[PET-OMat-S (machine-learned potential)] MoIn₂O₆ (space group P3̄1m): bulk modulus = 176 GPa
[DFT (PBEsol)] WCSe, 2D form: work function = 4.09 eV
[DFT (PBEsol)] TaNbC2 (space group P-6), -1.6% biaxial strain in the (0001) plane: volume = 11.7 Å³ per atom
[DFT (PBE)] Fe₃RuN (space group C2): lattice constant a = 7.123 Å, lattice constant b = 7.364 Å, lattice constant c = 4.347 Å, density = 8.245 g/cm³, mean distance to the nearest neighbour = 1.902 Å, β of the conventional cell = 93.01 °
[DFT (PBEsol)] SnSi₂Ge₃ (space group I4̄m2): elastic constant C44 = 55.80 GPa, Poisson's ratio (Hill average) = 0.229, Vickers hardness (empirical estimate) = 7.016 GPa, longitudinal speed of sound in a polycrystal = 5.337 km/s, transverse speed of sound in a polycrystal = 3.165 km/s, elastic Debye temperature = 364.7 K
[DFT (r2SCAN)] Ta2NbWMo2 (space group Cmm2), +0.5% biaxial strain in the (100) plane: lattice constant a = 3.207 Å, lattice constant b = 4.645 Å, lattice constant c = 13.54 Å, density = 13.68 g/cm³, mean distance to the nearest neighbour = 2.763 Å, shortest distance from Nb to its first shell of neighbours = 2.770 Å
[PBE+D3(BJ)] HfS₃ (space group P2₁/m), +3% equibiaxial strain in (001): energy relative to the unstrained cell = 15.61 meV/atom, mean in-plane stress, positive in tension = 4.103 GPa
[PET-OMat-S (machine-learned potential)] NbVO₄ (space group P2₁/c): volume = 10.7 Å³ per atom
[DFT (r2SCAN)] BiAuS₂ (space group P3m1): density of states within about 0.2 eV of the Fermi level = 0.245 states/eV per atom, mean Fermi velocity = 4.987 10⁵ m/s
[GLLB-SC] MgZnO2 (space group P3m1), +1% biaxial strain in the (10-10) plane (remark: doubtful): hole mass (harmonic mean over directions) = 0.975 m_e
[DFT (PBE)] TaScLi₂S₄ (space group P2/m), -1.5% [010] uniaxial strain: lattice constant a = 6.154 Å, lattice constant b = 3.443 Å, lattice constant c = 6.327 Å, density = 4.559 g/cm³, mean distance to the nearest neighbour = 2.539 Å, shortest distance from Li to its first shell of neighbours = 2.569 Å
[DFT-LDA] Se (space group P3₁21): volume = 22.9 Å³ per atom; vs experiment: volume 27.10 Å³/atom (diffraction)
[vdW-DF-cx] Al₂Sc₂BN₅ (space group R3m) (remark: doubtful: it includes the strain energy of another functional's geometry): formation energy = -1.43 eV per atom
[DFT (PBE)] GaScO3 (space group R-3c): volume = 11.9 Å³ per atom
[hybrid DFT (HSE06)] ZnPbSSe (space group P3m1), P = 2 GPa: calculated smallest direct gap = 1.558 eV
[optB88-vdW] AlPd₃Ti₂Cl₂ (space group I4̄m2) (remark: doubtful: it includes the strain energy of another functional's geometry): formation energy = -0.80 eV per atom
[PET-OMat-S (machine-learned potential)] Li3Sb (space group P4/mmm): shear modulus (Hill average) = 18.95 GPa, Young's modulus (Hill average) = 47.76 GPa, Poisson's ratio (Hill average) = 0.260, longitudinal speed of sound in a polycrystal = 4.256 km/s, transverse speed of sound in a polycrystal = 2.423 km/s, elastic Debye temperature = 304.1 K
[GW (G0W0 from PBE)] GaNbO4 (space group Cmmm), +1.5% biaxial strain in the (001) plane: calculated smallest direct gap = 2.724 eV
[DFT (PBE)] Mn₃CdLi₂O₈ (space group R3̄m), +3% equibiaxial strain in (112̄0): magnetic moment = 0.64 μB per atom
[DFT (r2SCAN)] MgO, +2% equibiaxial strain in (001): hole mass (harmonic mean over directions) = 0.879 m_e, energy relative to the unstrained cell = 7.244 meV/atom, mean in-plane stress, positive in tension = 6.308 GPa
[DFT (PBEsol)] D022 Al₃Ti: lowest optical phonon at the zone centre (negative if imaginary) = 202.9 cm⁻¹
[DFT (r2SCAN)] Ge₃Sb₂Se₃Te₃ (space group C2/m) (remark: doubtful: it includes the strain energy of another functional's geometry): formation energy = -0.04 eV per atom
[DFT (PBE)] Ga₁₆Pd₇V₆ (space group Fm3̄m): magnetic moment = 0.42 μB per atom
[PBE+D3(BJ)] ordered In₀.₅Ga₀.₅S (space group P6̄m2), +1.5% equibiaxial strain in (0001): lattice constant a = 3.783 Å, lattice constant c = 15.70 Å, density = 4.244 g/cm³, mean distance to the nearest neighbour = 2.455 Å, shortest distance from In to its first shell of neighbours = 2.511 Å, longest distance from In to its first shell of neighbours = 2.790 Å